First-principles data

Compound & Symmetry & System & observed & Method & Remark & Volume [Å³/atom] \\
\hline
FeCo2 & P-6m2 & P = 12 GPa & - & EAM (force field) & - & 10.5 \\
orthorhombic LaLuO3 & - & uniaxial strain ∥ [010]: -1.5% & - & PBE & - & 14.6 \\
MoSi2-type OsAl2 & - & (001) in-plane biaxial strain of -1.6% & - & PBEsol & - & 13.5 \\
P & Cmce & (010) in-plane biaxial strain of +1% & unstrained P (Cmce): volume = 19.03 Å³/atom (293 K, diffraction) & PBE+D3(BJ) & - & 18.0 \\
GeSi5C6 & P3m1 & - & - & PBEsol & - & 10.6 \\
Sn2Ge2SSe3 & R-3m & (0001) in-plane biaxial strain of +1.6% & - & PBEsol & - & 23.5 \\
CoSnH3 & Cmcm & +1.5% uniaxial strain along [001] & - & LDA & - & 9.5 \\
SnGeSeTe & Pmn2_1 & - & - & rev-vdW-DF2 & - & 27.8 \\
Pb2ZnS2Se & Cm & - & - & PBE & doubtful: the cell's symmetry or starting geometry may have kept it from a lower structure & 25.0 \\
MnFeOS & Pm & - & - & MACE-MPA-0 (machine-learned potential) & - & 16.6 \\
BaCaSn2O6 & P4/mmm & - & - & PBEsol & - & 13.5 \\
In2GaAlO6 & Cm & uniaxial strain ∥ [100]: -2.4% & - & MACE-MPA-0 (machine-learned potential) & - & 11.9 \\
Sc5AlN6 & C2/m & (001) in-plane biaxial strain of -1% & - & PBE & - & 10.9 \\
Nb4MnC2S4 & P2/m & +3% uniaxial strain along [100] & - & MACE-MPA-0 (machine-learned potential) & - & 15.4 \\
Al3SbAs2 & P3m1 & (0001) in-plane biaxial strain of -4.5% & - & MACE-MPA-0 (machine-learned potential) & - & 23.8 \\
anti-NiAs-type NbN & - & (0001) in-plane biaxial strain of +2% & unstrained NbN (P63/mmc): volume = 10.55 Å³/atom (diffraction) & PET-OMat-S (machine-learned potential) & - & 11.2 \\
CoPtCu6 & P-6m2 & +0.75% biaxial strain in the (0001) plane & - & MACE-MPA-0 (machine-learned potential) & - & 12.6 \\
Na2Ag2SeTe & P4mm & - & - & r2SCAN+D3(BJ) & - & 22.9 \\
CTiO4 & R-3m & at 8 GPa & - & LDA & - & 14.6 \\
Ga2AlSb3 & P3m1 & (0001) in-plane biaxial strain of -1.6% & - & PBE & - & 29.3 \\
cubic perovskite CsCdF3 & Pm-3m & - & - & LDA & - & 16.8 \\
SrCa3Zn2N4 & Amm2 & - & - & r2SCAN & - & 16.9 \\
Sb2O3 & P-3m1 & - & Sb2O3 (Fd-3m): volume = 17.34 Å³/atom (diffraction) & PW91 & - & 14.6 \\
BiScO3 & P3m1 & - & BiScO3 (C2): volume = 13.73 Å³/atom (diffraction) & MACE-MPA-0 (machine-learned potential) & - & 13.7 \\